At the DFT (r2SCAN) level, tetragonal Cr$_{5}$ReSi$_{2}$ [P-4m2] shows a cell volume per atom of 12.1 Å3/atom.
According to DFT-PBE, hexagonal Sc$_{6}$CoSn$_{2}$ [P-62m] has a cell volume per atom of 22.1 Å3/atom.
According to DFT (r2SCAN), orthorhombic FeCoSi [Pnma] has a cell volume per atom of 11.1 Å3/atom.
At the DFT (r2SCAN) level, hexagonal Mg$_{2}$NiSn [P6$_{3}$/mmc] shows a cell volume per atom of 18.1 Å3/atom.
According to DFT-PBE, cubic Nb$_{6}$RhSb [Pm-3] has a cell volume per atom of 17.9 Å3/atom.
At the r2SCAN+U level, orthorhombic AgNiF$_{3}$ [Imm2] shows a cell volume per atom of 12.6 Å3/atom.
At the DFT (r2SCAN) level, monoclinic CaH(NH$_{2}$) [P2$_{1}$/c] shows a cell volume per atom of 12.0 Å3/atom.
According to DFT (r2SCAN), tetragonal HgF$_{2}$ [I-42d] has a cell volume per atom of 17.9 Å3/atom. In experiments on HgF2 (Fm-3m), the volume is 14.17 Å³/atom (diffraction).
At the DFT (r2SCAN) level, orthorhombic MgTiV$_{2}$N$_{4}$ [Pmma] shows a cell volume per atom of 8.9 Å3/atom.
At the DFT (r2SCAN) level, trigonal TiMnSb$_{2}$ [P-3m1] shows a cell volume per atom of 21.8 Å3/atom.
According to DFT-PBE, cubic Hf$_{4}$Ir$_{7}$Si$_{6}$ [Im-3m] (NSP calculation) has a cell volume per atom of 15.5 Å3/atom.
At the r2SCAN+rVV10 level, cubic KBaBi [F-43m] shows a cell volume per atom of 47.9 Å3/atom.
At the DFT (r2SCAN) level, Ti5Mo2C3N4 [R-3m] shows a cell volume per atom of 9.8 Å3/atom.
According to DFT (r2SCAN), Li3VO4 [Pmn21] has a cell volume per atom of 10.5 Å3/atom. Experimentally, it has a volume of 10.65 Å³/atom (diffraction).
At the r2SCAN+U level, monoclinic NaNiO$_{2}$ [P2/c] shows a cell volume per atom of 9.8 Å3/atom. Experiment gives NaNiO2 (C2/m) a volume of 9.98 Å³/atom (diffraction).
At the DFT (r2SCAN) level, tetragonal K$_{3}$FeO$_{2}$ [P4$_{1}$2$_{1}$2] shows a cell volume per atom of 22.2 Å3/atom. In the lab, it shows a volume of 21.39 Å³/atom (diffraction).
At the DFT-PBEsol level, rhombohedral Rb$_{2}$KCuSe$_{2}$ [R3m] shows a cell volume per atom of 34.3 Å3/atom.
At the DFT (r2SCAN) level, tetragonal GdPt$_{2}$Si$_{2}$ [P4/nmm] shows a cell volume per atom of 17.3 Å3/atom. Experimentally, GdPt2Si2 (P4/nmm) has a volume of 17.17 Å³/atom (diffraction).
According to DFT (r2SCAN), rhombohedral ordered Ga$_{0.5}$Al$_{0.5}$N [R-3m] has a cell volume per atom of 8.8 Å3/atom.
According to DFT-PBE, trigonal ordered BiTe$_{0.5}$S$_{0.5}$ [P3m1] has a cell volume per atom of 32.9 Å3/atom.
At the r2SCAN+U+rVV10 level, orthorhombic Li$_{2}$VBr$_{4}$ [Cmmm] shows a cell volume per atom of 22.7 Å3/atom.
At the DFT-PBE level, tetragonal YMgGa [P4/nmm] shows a cell volume per atom of 23.2 Å3/atom. In the lab, YMgGa (P-62m) shows a volume of 22.47 Å³/atom (293 K, diffraction).
At the r2SCAN+D4 level, IrTe2I [Pca21] shows a cell volume per atom of 27.7 Å3/atom.
According to DFT (r2SCAN), monoclinic CaBiF$_{7}$ [P2$_{1}$/m] has a cell volume per atom of 15.8 Å3/atom.